Simulation summary

* HfSnSe4 in C2/m: r²SCAN+rVV10 (remark: without LO-TO splitting) highest zone-center phonon frequency 236 cm-1
* Zn3Cu in I4/mmm: PET-MAD-S 1.6 (machine-learned potential) (remark: without LO-TO splitting) highest zone-center phonon frequency 210 cm-1
* TiSi2 in P21/m: MACE-MPA-0 (machine-learned potential) volume 14.3 Å³/atom; vs measured: TiSi2 (Fddd): volume 14.14 Å³/atom (diffraction)
* HfZr2Au in P4/mmm: DFT (r2SCAN) density of states within about 0.2 eV of the Fermi level 0.738 states/eV per atom, mean Fermi velocity 2.807 10⁵ m/s